First-principles data

| crystal | space group | case | functional | remark | result | lab value |
|---|---|---|---|---|---|---|
| cesium fluorosilicate | Fm-3m | on the lattice of Cs2RuF6 | HSE06+BSE | - | binding energy of the lowest direct exciton 1.708 eV; refractive index at 589 nm with excitons 1.469 | unstrained Cs2SiF6 (cubic, Fm-3m): refractive index 1.391 (at 589 nm) |
| SrNb$_2$O$_6$ (strontium metaniobate) | P$\bar{3}$1m | biaxially strained by -2.4% in the (0001) plane | hybrid DFT (HSE06) | doubtful | hole mass (harmonic mean over directions) 1.371 m_e | - |
| Y8Te3 | C2/m | +2% biaxial strain in the (100) plane, other dimensions held | DFT (r2SCAN) | - | mean distance to the nearest neighbour 3.197 Å; shortest distance from Y to its first shell of neighbours 3.133 Å; longest distance from Y to its first shell of neighbours 4.190 Å | - |
| W$_3$MoN$_4$ | Fmm2 | - | mBEEF | doubtful: it includes the strain energy of another functional's geometry | energy relative to the Imm2 order 1.051 meV/atom | - |
| CaRuC | P4/nmm | - | DFT (PBEsol) | - | elastic constant C33 65.20 GPa; elastic constant C44 16.27 GPa; Poisson's ratio (Hill average) 0.216; longitudinal speed of sound in a polycrystal 4.884 km/s; transverse speed of sound in a polycrystal 2.938 km/s; elastic Debye temperature 365.7 K | - |
| W$_2$Mo$_2$Ni | P1 | biaxially strained by -0.75% in the (001) plane | DFT (r2SCAN) | - | lattice constant a 3.180 Å; lattice constant b 5.131 Å; lattice constant c 5.049 Å; density 13.81 g/cm³; mean distance to the nearest neighbour 2.644 Å; shortest distance from W to its first shell of neighbours 2.639 Å | - |
| Sr$_2$ZrPdO$_6$ | Fm$\bar{3}$m | - | DFT (r2SCAN) | - | formation energy -2.66 eV/atom | - |
| CV2 | P-3m1 | -2% biaxial strain in the (11-20) plane | PET-OMAD-S (machine-learned potential) | - | volume 10.3 Å³/atom | unstrained CV2 (Pbcn): volume 10.99 Å³/atom (diffraction) |
| full-Heusler TiRu$_2$Ga | - | - | LDA (VWN) | - | density of states within about 0.2 eV of the Fermi level 0.889 states/eV per atom; mean Fermi velocity 3.345 10⁵ m/s | - |
| MgCdCl2 | P63/mmc | - | r²SCAN+rVV10 | - | formation energy -1.45 eV/atom | - |
| C$_{10}$H$_6$Br$_2$CuI$_4$N$_2$ | P$\bar{1}$ | - | rVV10 | - | calculated band gap 0.59 eV | - |
| TiW2 | Fd-3m | - | MACE-MPA-0 (machine-learned potential) | - | volume 17.5 Å³/atom | - |
| TaGeW2Si2 | Amm2 | at 15 GPa | DFT (r2SCAN) | - | density of states within about 0.2 eV of the Fermi level 0.522 states/eV per atom | - |
| Ba2SrCu3In9 | Fmm2 | - | PET-MAD-S 1.6 (machine-learned potential) | - | lowest optical phonon at the zone centre (negative if imaginary) 51.89 cm⁻¹ | - |
| La$_2$Ni$_4$CoSi$_3$ | P$\bar{4}$m2 | [100]–[001] shear strain: +5.4% | MS1 | - | density of states within about 0.2 eV of the Fermi level 0.726 states/eV per atom; spin polarisation near the Fermi level -6.22 %; largest spin moment on one atom 1.852 μB | - |
| BaRuF$_6$ | R$\bar{3}$m | - | DFT (r2SCAN) | doubtful | mean electron effective mass 6.66 m_e | - |
| Sc$_2$Pd$_4$ZnIn | R$\bar{3}$m | - | DFT (PBEsol) | - | formation energy -0.81 eV/atom | - |
| LaTaN$_2$O | Fmmm | - | DFT (r2SCAN) | - | volume 13.2 Å³/atom | - |
| BaNiF$_6$ (barium hexafluoronickelate(IV)) | R$\bar{3}$m | biaxially strained by +4.5% in the (0001) plane | r²SCAN-L | - | volume 14.4 Å³/atom | - |
| Sr$_2$Ca$_2$Sb$_2$Te | I4/mmm | - | hybrid DFT (HSE06) | - | calculated smallest direct gap 1.027 eV | - |
| CaPdPb4 | Cmcm | on the lattice of CaPdIn4 | DFT (r2SCAN) | - | density of states within about 0.4 eV of the Fermi level 0.395 states/eV per atom | - |
| Cs2TlCl3 | Immm | - | HSE06+BSE | - | binding energy of the lowest direct exciton 1.276 eV; energy of the lowest bright exciton 3.849 eV; refractive index at 589 nm with excitons 1.925 | - |
| LaWO4 | Cmmm | - | DFT (r2SCAN) | - | volume 14.4 Å³/atom | - |
| Ti$_2$MnFeIr$_2$Al$_2$ | P$\bar{4}$m2 | - | DFT (PBEsol) | - | density of states within about 0.2 eV of the Fermi level 0.568 states/eV per atom; spin polarisation near the Fermi level -79.30 %; largest spin moment on one atom 0.953 μB; magnetocrystalline anisotropy (positive for an easy axis) -0.031 meV/atom; magnetocrystalline anisotropy per volume (positive for an easy axis) -0.375 MJ/m³; orbital moment of the most magnetic element 0.066 μB | - |